Sn₂GeTe₃Se in #8 by DFT-PBEsol -> volumetric mass density 6.278 g/cc, avg. NN distance r_NN 2.828 Å, length of lattice vector a 15.48 Å, lattice constant b 4.060 Å, c 7.161 Å, angle between the a and c axes of the conventional cell 114.9 deg
YMnGe in #62, neutral point defect v_Mn, 24-atom supercell, elemental reference states by DFT-r2SCAN -> defect formation enthalpy ΔH_f 0.93 eV
InSbSe3 in P3m1, sheet, 2 layers by DFT (LDA) (remark: doubtful) -> E_vac − E_VBM 4.99 eV
Ag₄Al₇ in #12 by DFT-HSE06 -> average DOS within approximately ±0.4 eV of the Fermi level 0.266 states/eV per atom
ordered Sn₀.₅Ge₀.₅O₂ (0 0 1) surface in #47, 9.8 Å slab by PBEsol+D3(BJ) -> electron affinity (EA) 5.68 eV
ThPd₂Ge₂ in #139 by MACE-MPA-0 (machine-learned potential) -> enthalpy of formation -0.82 eV atom⁻¹
RuO3 in P6322 by HSE12 -> theoretical E_gap 0.00 eV
TaNbCo3Cu in Amm2, W substituting for Ta, 1 in 6 by DFT-HSE06 (remark: doubtful: the cells may differ in a second way, such as a distortion that only some of them made, so their differences needn't come from the stated change) -> average DOS within approximately ±0.4 eV of the Fermi level 0.583 states/eV per atom
ordered W₀.₄Mo₀.₆, (110)-oriented slab, about 9 Å thick, with cobalt in place of the outermost molybdenum by DFT-PBEsol -> magnetic moment per atom 0.06 μB/atom
Au₃Al₂ (1 0 0) surface in #62, 17.9 Å slab by DFT-PBEsol -> workfunction 4.42 eV
Sc₂HfIn₃ in #123, neutral point defect Hf_In (next to 4 Hf, 4 In and 4 Sc), 24-atom supercell by r2SCAN-L -> average DOS within approximately ±0.4 eV of the Fermi level 0.869 states/eV per atom
Ni₃GeSi (112̄0) surface in #187, 7.6 Å slab by mBEEF -> workfunction 5.01 eV
La₂Pd₂Cu (1 0 0) surface in #71, 4.5 Å slab by HISS+SOC -> theoretical E_gap 0.00 eV
Zn₂GaPN₄ (1 0 0) surface in #82, 4.5 Å slab by DFT-r2SCAN -> E_vac − E_VBM 5.60 eV
LaPtAlSi₂ (1 0 0) surface in #107, 10.9 Å slab by DFT-PBEsol -> workfunction 3.88 eV
barium indium oxide (0 0 1) surface in #12, 17.8 Å slab by DFT-HSE06 -> theoretical minimum direct band gap 2.517 eV; vs experiment: Ba2In2O5 (Ima2): optical gap = 2.94 eV (at an unstated temperature, by diffuse reflectance spectroscopy, on a polycrystal)
lithium iodate (101̄0) surface in #173, 9.4 Å slab by SCAN -> E_vac − E_VBM 6.80 eV
HfPt₄Se₁₀ in #164, neutral point defect Hf_Pt (site 1 of 2), 45-atom supercell by r2SCAN+D3(BJ) -> average outward displacement of the defect's nearest neighbors 0.162 Å, largest displacement of a host atom 0.215 Å
ilmenite-type sodium manganese trichloride by DFT-HSE06 -> theoretical E_gap 5.20 eV
Zn₃CoTe₄O₁₂ in #2 by DFT-r2SCAN -> magnetic moment per atom 0.15 μB/atom
TiCr in P63/mmc, Fe substituting for Cr, 1 in 18 by SCAN+rVV10 -> average DOS within approximately ±0.4 eV of the Fermi level 1.159 states/eV per atom
Mg₃Ru₂PtSn₃ (101̄0) surface in #189, 19.4 Å slab by BEEF-vdW (remark: doubtful: it includes the strain energy of another functional's geometry) -> surface energy σ 1.08 J/m²
Cr3Si-type Mo₃Sn, point defect Be_Sn, sublattice concentration 1/8 by DFT-r2SCAN -> average DOS within approximately ±0.4 eV of the Fermi level 0.527 states/eV per atom
Ra₂AsI (112̄0) surface in #166, 7.4 Å slab by r2SCAN+D3(BJ)-ATM -> E_vac − E_VBM 2.87 eV